Computed values

crystal & symmetry & system & measured & functional & remark & result \\
\hline
rhombohedral LaGaO3 & R-3c & - & volume = 11.91 Å³/atom (diffraction) & CHGNet 0.3.0 (machine-learned potential) & - & cell volume per atom 12.2 Å³ per atom \\
tetragonal NiZnAs & P4/nmm, no. 129 & - & - & SevenNet-l3i5 (machine-learned potential) & - & lowest zone-centre optic mode frequency (negative when imaginary) 38.67 cm^-1 \\
monoclinic Rb2Cu2HfTe4 & C2/m, no. 12 & - & - & PET-OMat-S (machine-learned potential) & - & ΔEf -0.70 eV atom⁻¹ \\
tetragonal ZrPd2Zn2 & P4/mbm, no. 127 & - & - & DFT (PBEsol) & - & G_VRH 56.95 GPa; Hill Young's modulus EH 152.0 GPa; elastic stiffness c11 221.2 GPa; elastic stiffness c12 141.8 GPa; elastic stiffness c13 95.81 GPa; elastic stiffness c33 268.8 GPa \\
tetragonal ordered La4Si0.5Ge2.5 & I-4, no. 82 & neutral H interstitial (H_{i}), 28-atom cell, from the pure elements & - & DFT (PBEsol) & - & formation enthalpy -0.28 eV \\
Ba4Li3AgHf2S10 & P1 & - & - & DFT (PBEsol) & - & harmonic mean of the directional hole effective masses 0.732 m_e \\
monoclinic Ti2NbPd8 (001) surface & C2/m, no. 12 & 18.0 Å film & - & HSE06 hybrid DFT & - & E_vac − EF 4.04 eV \\
zinc-blende ZnPo & - & neutral Zn self-interstitial (Zn_{i}), 32-atom cell, Zn-rich & - & DFT (PBEsol) & doubtful & formation enthalpy 1.37 eV \\
orthorhombic Pd2Ni (010) surface & Immm, no. 71 & 9.2 Å film & - & HSE06 hybrid DFT & doubtful: the cells may be in different spin or electronic states, so their differences needn't come from the stated change & largest local spin magnetic moment μ_spin 1.538 Bohr magnetons \\
monoclinic ordered CuBSTe0.5Se0.5 & C2, no. 5 & - & - & DFT (PBEsol) & doubtful: two programs disagree under PBEsol & me* 0.42 m_e \\
SnSTe & Imma & - & - & SCAN+rVV10 & - & near-Fermi-level density of states (DOS, window half-width ≈ 0.4 eV) 0.232 states/eV per atom \\
monoclinic CoNi2Si6 (100) surface & C2/m, no. 12 & 3.8 Å film & - & r2SCAN meta-GGA & - & near-Fermi-level density of states (DOS, window half-width ≈ 0.2 eV) 0.378 states/eV per atom \\
monoclinic gallium monosulfide & Cm, no. 8 & - & GaS (P63/mmc): bulk modulus = 37 GPa & rVV10 & - & K0 36 GPa \\
rhombohedral Mg8LaSb6 & R-3, no. 148 & - & - & DFT-LDA & - & near-Fermi-level density of states (DOS, window half-width ≈ 0.4 eV) 0.213 states/eV per atom \\
epsilon-FeSi-type nickel monosilicide & - & Cr at the Si position (Cr_{Si}), 1 in 16 & - & HSE06 hybrid DFT & - & near-Fermi-level density of states (DOS, window half-width ≈ 0.4 eV) 0.217 states/eV per atom; degree of spin polarisation around EF 1.04 %; M_tot per cell 4.611 Bohr magnetons; largest local spin magnetic moment μ_spin 3.665 Bohr magnetons \\
monoclinic ordered Hf0.375Zr0.5Ti0.125N & Cm, no. 8 & neutral N self-interstitial (N_{i}), 48-atom cell, from the pure elements & - & r2SCAN meta-GGA & - & formation enthalpy 2.67 eV \\
tetragonal BaZn2AlGe (100) surface & I4mm, no. 107 & 6.7 Å film & - & DFT-LDA & - & E_vac − EF 3.15 eV \\
KNa2P & Pmmn & (100) surface, 4.9 Å film & - & DFT-LDA & - & ionization potential 2.76 eV \\
half-Heusler MnRhSb & - & Si at the Sb position (Si_{Sb}), 1 in 8 & - & PET-OMat-S (machine-learned potential) & - & energy of substitution 0.14 eV \\
tetragonal CrPt5P & P4/mmm, no. 123 & neutral Cr on the Pt site (Cr_{Pt}) (12-fold site), 28-atom cell & - & r2SCAN meta-GGA & - & near-Fermi-level density of states (DOS, window half-width ≈ 0.4 eV) 0.681 states/eV per atom; degree of spin polarisation around EF 63.54 %; M_tot per cell 18.31 Bohr magnetons; largest local spin magnetic moment μ_spin 3.556 Bohr magnetons \\
Ti8Si2CN3 & Cm & - & - & PET-OMAD-S (machine-learned potential) & - & G_VRH 108.3 GPa; Hill Young's modulus EH 272.3 GPa; max. Γ phonon freq. (computed cell) 634.8 cm^-1; Ti4SiN2–Ti4SiC2 mixing energy (Cmcm endmembers as reference) -6.563 meV/atom; Poisson's ratio (Voigt–Reuss–Hill average) 0.257; vL (polycrystal) 8.223 km s⁻¹ \\
rhombohedral SrCaNCl (11-20) surface & R3m, no. 160 & 3.7 Å film & - & HSE06 hybrid DFT & - & surface formation energy 0.60 J m⁻² \\
NbMoIr4Al2 & P4/mmm & - & - & r2SCAN meta-GGA & - & cell parameter a 4.051 Å; unit-cell edge length c 7.010 Å; volumetric mass density 14.61 g cm⁻³; nearest-neighbor distance averaged over all atoms 2.630 Å; average distance from Nb to its 12 nearest neighbors 2.809 Å \\
L12 Ag3In & - & - & - & SG4 & - & near-Fermi-level density of states (DOS, window half-width ≈ 0.4 eV) 0.311 states/eV per atom \\